ordered In₀.₅Ga₀.₅N (I4̄2d, No. 122) by r2SCAN => a-axis lattice thermal conductivity at 300 K (r2SCAN, phonon BTE) 64.20 W/m·K, phonon thermal conductivity along b at 300 K from r²SCAN Boltzmann transport calculations 64.20 W/m·K, lattice thermal conductivity along [001] at 300 K obtained by solving the BTE with r2SCAN force constants 60.64 W/m·K, Λ at κ_cum/κL = 0.5 (r2SCAN phonon BTE, 300 K) 231.8 nm, κL (avg., isotopically pure, 300 K, r2SCAN-BTE) 66.19 W/m·K, r2SCAN BTE 4ph share of heat-carrying phonon scattering at T = 300 K 4.0 %
Mg₂HgTe₃ (Cc, No. 9) by r2SCAN+rVV10 => a-axis lattice thermal conductivity at 300 K (r2SCAN, phonon BTE) 1.28 W/m·K, phonon thermal conductivity along b at 300 K from r²SCAN Boltzmann transport calculations 1.01 W/m·K, lattice thermal conductivity along [001] at 300 K obtained by solving the BTE with r2SCAN force constants 1.27 W/m·K, Λ at κ_cum/κL = 0.5 (r2SCAN phonon BTE, 300 K) 79.4 nm, κL (avg., isotopically pure, 300 K, r2SCAN-BTE) 1.20 W/m·K, r2SCAN BTE 4ph share of heat-carrying phonon scattering at T = 300 K 24.7 %
NdHfSbO6 (P312) by r2SCAN => a-axis lattice thermal conductivity at 300 K (r2SCAN, phonon BTE) 7.65 W/m·K, phonon thermal conductivity along b at 300 K from r²SCAN Boltzmann transport calculations 7.65 W/m·K, lattice thermal conductivity along [001] at 300 K obtained by solving the BTE with r2SCAN force constants 5.50 W/m·K, Λ at κ_cum/κL = 0.5 (r2SCAN phonon BTE, 300 K) 38.8 nm, κL (avg., isotopically pure, 300 K, r2SCAN-BTE) 6.99 W/m·K, r2SCAN BTE 4ph share of heat-carrying phonon scattering at T = 300 K 4.0 %
double perovskite Ca₂FeMoO₆ by r2SCAN (remark: without scattering by electrons or spins) => a-axis lattice thermal conductivity at 300 K (r2SCAN, phonon BTE) 4.78 W/m·K, phonon thermal conductivity along b at 300 K from r²SCAN Boltzmann transport calculations 4.51 W/m·K, lattice thermal conductivity along [001] at 300 K obtained by solving the BTE with r2SCAN force constants 5.16 W/m·K, κL (avg., isotopically pure, 300 K, r2SCAN-BTE) 4.95 W/m·K, r2SCAN Boltzmann-transport lattice thermal conductivity κl along the best-conducting direction at 300 K 5.47 W/m·K
1T-ZrS2 (P-3m1) by r2SCAN+D4 => a-axis lattice thermal conductivity at 300 K (r2SCAN, phonon BTE) 16.85 W/m·K, phonon thermal conductivity along b at 300 K from r²SCAN Boltzmann transport calculations 16.85 W/m·K, lattice thermal conductivity along [001] at 300 K obtained by solving the BTE with r2SCAN force constants 2.57 W/m·K, r2SCAN BTE 4ph share of heat-carrying phonon scattering at T = 300 K 7.7 %, Λ at κ_cum/κL = 0.5 (r2SCAN phonon BTE, 300 K) 77.2 nm, κL (avg., isotopically pure, 300 K, r2SCAN-BTE) 12.25 W/m·K; vs measured: thermal conductivity = 2.22 W/(m K)
Be5Te3Se2 (I-4m2) by r2SCAN => a-axis lattice thermal conductivity at 300 K (r2SCAN, phonon BTE) 41.70 W/m·K, phonon thermal conductivity along b at 300 K from r²SCAN Boltzmann transport calculations 41.70 W/m·K, lattice thermal conductivity along [001] at 300 K obtained by solving the BTE with r2SCAN force constants 22.34 W/m·K, Λ at κ_cum/κL = 0.5 (r2SCAN phonon BTE, 300 K) 120.5 nm, κL (avg., isotopically pure, 300 K, r2SCAN-BTE) 48.08 W/m·K, r2SCAN BTE 4ph share of heat-carrying phonon scattering at T = 300 K 6.1 %
BeB₂C₂ (Pmmn, No. 59) by r2SCAN => a-axis lattice thermal conductivity at 300 K (r2SCAN, phonon BTE) 164.20 W/m·K, phonon thermal conductivity along b at 300 K from r²SCAN Boltzmann transport calculations 42.74 W/m·K, lattice thermal conductivity along [001] at 300 K obtained by solving the BTE with r2SCAN force constants 159.64 W/m·K, Λ at κ_cum/κL = 0.5 (r2SCAN phonon BTE, 300 K) 179.0 nm, κL (avg., isotopically pure, 300 K, r2SCAN-BTE) 130.53 W/m·K, r2SCAN BTE 4ph share of heat-carrying phonon scattering at T = 300 K 3.6 %
chalcopyrite ZnGeSb₂ by r2SCAN+rVV10 => a-axis lattice thermal conductivity at 300 K (r2SCAN, phonon BTE) 16.96 W/m·K, phonon thermal conductivity along b at 300 K from r²SCAN Boltzmann transport calculations 16.96 W/m·K, lattice thermal conductivity along [001] at 300 K obtained by solving the BTE with r2SCAN force constants 16.27 W/m·K, Λ at κ_cum/κL = 0.5 (r2SCAN phonon BTE, 300 K) 234.4 nm, κL (avg., isotopically pure, 300 K, r2SCAN-BTE) 17.15 W/m·K, r2SCAN BTE 4ph share of heat-carrying phonon scattering at T = 300 K 14.3 %
BaNb₂O₆ (C222₁, No. 20) by r2SCAN => a-axis lattice thermal conductivity at 300 K (r2SCAN, phonon BTE) 2.25 W/m·K, phonon thermal conductivity along b at 300 K from r²SCAN Boltzmann transport calculations 1.82 W/m·K, lattice thermal conductivity along [001] at 300 K obtained by solving the BTE with r2SCAN force constants 1.77 W/m·K, Λ at κ_cum/κL = 0.5 (r2SCAN phonon BTE, 300 K) 13.0 nm, κL (avg., isotopically pure, 300 K, r2SCAN-BTE) 1.95 W/m·K, r2SCAN BTE 4ph share of heat-carrying phonon scattering at T = 300 K 11.2 %
AlSiO3 (P-31m) by r2SCAN => a-axis lattice thermal conductivity at 300 K (r2SCAN, phonon BTE) 68.60 W/m·K, phonon thermal conductivity along b at 300 K from r²SCAN Boltzmann transport calculations 68.60 W/m·K, lattice thermal conductivity along [001] at 300 K obtained by solving the BTE with r2SCAN force constants 45.59 W/m·K, Λ at κ_cum/κL = 0.5 (r2SCAN phonon BTE, 300 K) 139.8 nm, κL (avg., isotopically pure, 300 K, r2SCAN-BTE) 61.28 W/m·K, r2SCAN BTE 4ph share of heat-carrying phonon scattering at T = 300 K 1.9 %
Sc₄GeTe₄ (C2/m, No. 12) by r2SCAN+rVV10 (remark: without scattering by electrons) => a-axis lattice thermal conductivity at 300 K (r2SCAN, phonon BTE) 4.41 W/m·K, phonon thermal conductivity along b at 300 K from r²SCAN Boltzmann transport calculations 6.99 W/m·K, lattice thermal conductivity along [001] at 300 K obtained by solving the BTE with r2SCAN force constants 4.42 W/m·K, κL (avg., isotopically pure, 300 K, r2SCAN-BTE) 5.42 W/m·K, r2SCAN Boltzmann-transport lattice thermal conductivity κl along the best-conducting direction at 300 K 6.99 W/m·K
DyAgO₂ (R3̄m, No. 166) by r2SCAN => a-axis lattice thermal conductivity at 300 K (r2SCAN, phonon BTE) 11.39 W/m·K, phonon thermal conductivity along b at 300 K from r²SCAN Boltzmann transport calculations 11.39 W/m·K, lattice thermal conductivity along [001] at 300 K obtained by solving the BTE with r2SCAN force constants 13.08 W/m·K, Λ at κ_cum/κL = 0.5 (r2SCAN phonon BTE, 300 K) 49.1 nm, κL (avg., isotopically pure, 300 K, r2SCAN-BTE) 12.04 W/m·K, r2SCAN BTE 4ph share of heat-carrying phonon scattering at T = 300 K 26.3 %
Cu₂ZnSiTe₂Se₂ (C2, No. 5) by r2SCAN => a-axis lattice thermal conductivity at 300 K (r2SCAN, phonon BTE) 5.55 W/m·K, phonon thermal conductivity along b at 300 K from r²SCAN Boltzmann transport calculations 5.98 W/m·K, lattice thermal conductivity along [001] at 300 K obtained by solving the BTE with r2SCAN force constants 6.04 W/m·K, Λ at κ_cum/κL = 0.5 (r2SCAN phonon BTE, 300 K) 126.6 nm, κL (avg., isotopically pure, 300 K, r2SCAN-BTE) 5.83 W/m·K, r2SCAN BTE 4ph share of heat-carrying phonon scattering at T = 300 K 12.6 %
chalcopyrite CuAlTe₂ by r2SCAN => a-axis lattice thermal conductivity at 300 K (r2SCAN, phonon BTE) 9.91 W/m·K, phonon thermal conductivity along b at 300 K from r²SCAN Boltzmann transport calculations 9.91 W/m·K, lattice thermal conductivity along [001] at 300 K obtained by solving the BTE with r2SCAN force constants 9.78 W/m·K, Λ at κ_cum/κL = 0.5 (r2SCAN phonon BTE, 300 K) 151.2 nm, κL (avg., isotopically pure, 300 K, r2SCAN-BTE) 10.10 W/m·K, r2SCAN BTE 4ph share of heat-carrying phonon scattering at T = 300 K 16.0 %; vs measured: thermal conductivity = 0.0325 W/(cm K) (chalcopyrite), thermal conductivity = 5.6 W/(m K) (300 K, less the electrons' part)
Al₂Ge₂O₇ (C2/c, No. 15) by r2SCAN => a-axis lattice thermal conductivity at 300 K (r2SCAN, phonon BTE) 12.19 W/m·K, phonon thermal conductivity along b at 300 K from r²SCAN Boltzmann transport calculations 12.12 W/m·K, lattice thermal conductivity along [001] at 300 K obtained by solving the BTE with r2SCAN force constants 12.09 W/m·K, Λ at κ_cum/κL = 0.5 (r2SCAN phonon BTE, 300 K) 117.1 nm, κL (avg., isotopically pure, 300 K, r2SCAN-BTE) 12.33 W/m·K, r2SCAN BTE 4ph share of heat-carrying phonon scattering at T = 300 K 9.5 %
ordered Hg₀.₅Zn₀.₅Se (P4̄m2, No. 115) by r2SCAN+rVV10 => a-axis lattice thermal conductivity at 300 K (r2SCAN, phonon BTE) 1.75 W/m·K, phonon thermal conductivity along b at 300 K from r²SCAN Boltzmann transport calculations 1.75 W/m·K, lattice thermal conductivity along [001] at 300 K obtained by solving the BTE with r2SCAN force constants 0.93 W/m·K, Λ at κ_cum/κL = 0.5 (r2SCAN phonon BTE, 300 K) 8.9 nm, κL (avg., isotopically pure, 300 K, r2SCAN-BTE) 1.49 W/m·K, r2SCAN BTE 4ph share of heat-carrying phonon scattering at T = 300 K 34.0 %